First-principles data

Au$_2$Cu$_3$AgIn$_2$ (C222) by HSE06 hybrid DFT → formation energy -0.1 eV/atom
Li$_3$MoS$_3$F$_3$ (R3) by DFT (PBEsol) → formation energy -1.7 eV/atom
K$_3$OI (Pm$\bar{3}$m) by TM → formation energy -1.4 eV/atom
In$_2$Al$_5$As$_6$P (R3m) by DFT (PBEsol) → formation energy -0.4 eV/atom
SrCa$_2$As$_2$ (P$\bar{3}$m1) by r2SCAN+D3(BJ)-ATM → formation energy -1.4 eV/atom
FeSi-type PtAl by r2SCAN+rVV10 → formation energy -1.1 eV/atom [lab value: formation enthalpy = -199.9 kJ/mol (quoted from the de Boer and Pretorius compilations)]
Na$_2$YSbO$_4$ (P2/m) by WC → formation energy -2.2 eV/atom
Hg$_3$Sb$_2$Cl$_2$ (P$\bar{1}$) by HSE06+D3(BJ) → formation energy -0.3 eV/atom
Al$_2$NP (P3m1) by HSE06 hybrid DFT → formation energy -0.8 eV/atom
AgPSe (Pnma) by PET-MAD-S 1.6 (machine-learned potential) → formation energy -0.1 eV/atom
Pt$_2$Au (Immm) by DFT-LDA (remark: doubtful: it includes the strain energy of another functional's geometry) → formation energy 0.1 eV/atom
Ti$_2$ZrAl$_5$ (I4/mmm) by DFT-LDA → formation energy -0.5 eV/atom
Rb$_2$FCl (R$\bar{3}$m) by PBEsol+D3 → formation energy -2.4 eV/atom
Y2LaGaN (P4/mmm) by r2SCAN+SOC → formation energy -1.0 eV/atom
W$_2$IrRu (P4/mmm) by HSE06 hybrid DFT → formation energy -0.1 eV/atom
ScInS$_2$ (R3m) by DFT (PBEsol) → formation energy -1.3 eV/atom
SnGe3Se8 (P-4) by vdW-DF (remark: doubtful: it includes the strain energy of another functional's geometry) → formation energy -0.2 eV/atom
ordered Mg$_{0.25}$Zn$_{0.75}$Se (Amm2) by DFT (PBEsol) → formation energy -0.7 eV/atom
InGaAlSb3 (Cmc21) by r2SCAN meta-GGA → formation energy -0.2 eV/atom
GaAl3N2P2 (P3m1) by PET-OMat-S (machine-learned potential) → formation energy -0.5 eV/atom
Sr3BPO3 (P63/mmc) by DFT (PBEsol) → formation energy -2.4 eV/atom
FePtNi2N (P4/mmm) by HSE06 hybrid DFT (remark: not the ground state; doubtful) → formation energy -0.3 eV/atom
CaGa$_2$SiN$_4$ (I$\bar{4}$2m) by r2SCAN+D3(BJ) → formation energy -1.0 eV/atom
ordered Cd$_{0.4}$Zn$_{0.6}$S$_{0.4}$Te$_{0.6}$ (R3m) by HSE06 hybrid DFT → formation energy -0.7 eV/atom
ordered Ge$_{0.25}$Si$_{0.75}$ (C2/m) by MACE-MPA-0 (machine-learned potential) → formation energy 0.0 eV/atom
HfTaC2 (P4/mmm) by vdW-DF-C09 (remark: doubtful: it includes the strain energy of another functional's geometry) → formation energy -0.9 eV/atom
TlCdSbCl$_6$ (P312) by r2SCAN meta-GGA → formation energy -1.2 eV/atom
AgV$_4$GaC$_2$ (P$\bar{6}$m2) by PET-OMAD-S (machine-learned potential) → formation energy -0.5 eV/atom
Ba$_3$Pt$_3$AlZn$_2$In$_3$ (Cm) by HSE06 hybrid DFT → formation energy -0.7 eV/atom
Rh$_2$Ni$_3$ (I4/mmm) by DFT-LDA (remark: doubtful: it includes the strain energy of another functional's geometry) → formation energy 0.1 eV/atom
Na$_2$O (Pnma) by MACE-MPA-0 (machine-learned potential) → formation energy -1.2 eV/atom [lab value: Na2O (anti-fluorite, Fm-3m): formation enthalpy = -99.4 kcal/mol (298 K)]
Sr$_2$Sb$_2$O$_7$ (Imma) by DFT-LDA (remark: doubtful: it includes the strain energy of another functional's geometry) → formation energy -2.5 eV/atom